formula	symmetry	case	method	remark	result	measured
BaNaAgSnSe4	C2	at 1 GPa	DFT-PBE	-	unit cell dimension a 10.55 Å; lattice constant b 8.302 Å; lattice parameter c 7.468 Å; ρ_calc 5.035 g/cc; average nearest-neighbor distance ⟨dNN⟩ 2.720 Å; minimum first-shell coordination distance d_min of Ba 3.437 Å	-
ordered NbAs0.375P0.625	Cm	biaxially strained by +2% in the (001) plane	DFT (r2SCAN)	-	strain-induced change in total energy 12.13 meV/atom; average in-plane normal stress (+ tensile, − compressive) 5.804 GPa	-
WReSe4	P-6m2	-	rev-vdW-DF2	-	atomic volume 20 Å^3/atom	-
Ag2VNbO6	Fm-3m	-	rSCAN	-	atomic volume 12 Å^3/atom	-
MgO3Zn2	P3m1	P3m1 chemical order, 33% hetero-pairs	DFT-PBE	-	calculated smallest direct gap 1.339 eV	MgO3Zn2 (alloy, P63mc): band gap 3.99 eV (film, optical transmission)
Al2O6SrZr	P4/mmm	at 2 gigapascals	DFT-PBE	-	average electron effective mass 0.60 m₀	-
Ba4Fe2O9Sc2	Fmmm	-	DFT (r2SCAN)	-	largest local magnetic moment (spin contribution) 3.440 Bohr magnetons	-
Al8MoTi3	Imm2	uniaxially strained by -1% along [100]	PET-OMat-S (machine-learned potential)	-	strain-induced change in total energy 0.398 meV/atom; uniaxial normal stress (compression negative) -0.839 GPa	-
InNaO4Sn	Pmc21	in the CuInSnO4 lattice	HSEsol	-	calculated smallest direct gap 3.280 eV	-
ordered Na0.5Li0.5BaBi	P-62m	-	DFT-PBEsol	doubtful: it includes the strain energy of another functional's geometry	heat of formation -0.8 eV per atom	-
TaZn2	Fd-3m	-	MACE-MPA-0 (machine-learned potential)	-	lowest optical phonon frequency at Γ (imaginary shown as negative) 102.4 cm^-1	-
HfMnNb2O8	P2	-	PBE+U	-	heat of formation -3.1 eV per atom	-
LiSc	P4/nmm	P4/nmm chemical order, 50% hetero-pairs	DFT-PBEsol	-	atomic volume 21 Å^3/atom	-
CWZr	P3m1	-	DFT-PBEsol	-	elastic Debye temperature θD 339.5 K	-
BrCuFLi	P3m1	-	DFT-PBEsol	doubtful: the gap is so narrow that the bands may be inverted	directionally averaged hole effective mass (harmonic mean) 1.693 m₀	-
Ba2O6SnTi	Fm-3m	-	DFT (LDA)	-	heat of formation -3.0 eV per atom	-
NbS4V	Cmmm	at 2 gigapascals	rSCAN	-	average DOS within approximately ±0.2 eV of the Fermi level 0.615 states/eV per atom	-
β1-NiZn	-	biaxially strained by +3% in the (001) plane	DFT-PBE	-	atomic volume 12 Å^3/atom	unstrained NiZn (P4/mmm): volume 12.19 Å³/atom (diffraction)
InSbSeTe2	-	sheet, on the lattice of BiSbSeTe2	DFT-PBEsol	doubtful	CBM depth below vacuum 4.5 eV	-
Fe2GeO4	I41/amd	-	PBE+U	-	largest local magnetic moment (spin contribution) 3.740 Bohr magnetons	Fe2GeO4 (Fd-3m): ordered moment 3 μB (for Fe, give or take 0.1, in a non-coplanar order with six propagation vectors, by neutron diffraction, on a single crystal)
PbSi3CGe3	Pmm2	-	PET-OMAD-S (machine-learned potential)	-	atomic volume 19 Å^3/atom	-
ordered LiTa0.5Nb0.5O3	R3	-	DFT-PBEsol	-	heat of formation -2.7 eV per atom	-
Hf2O6PbSr	P4/mmm	at 3 gigapascals	DFT (LDA)	-	atomic volume 13 Å^3/atom	-
Al2PSb	P-4m2	+2.4% uniaxial strain along [100]	DFT-PBE	-	lattice parameter c 5.806 Å; ρ_calc 3.374 g/cc; average nearest-neighbor distance ⟨dNN⟩ 2.500 Å; minimum first-shell coordination distance d_min of Al 2.447 Å; distance from Al to its farthest first-shell neighbor 2.651 Å; mean strain normal to the load axis -0.595 %	-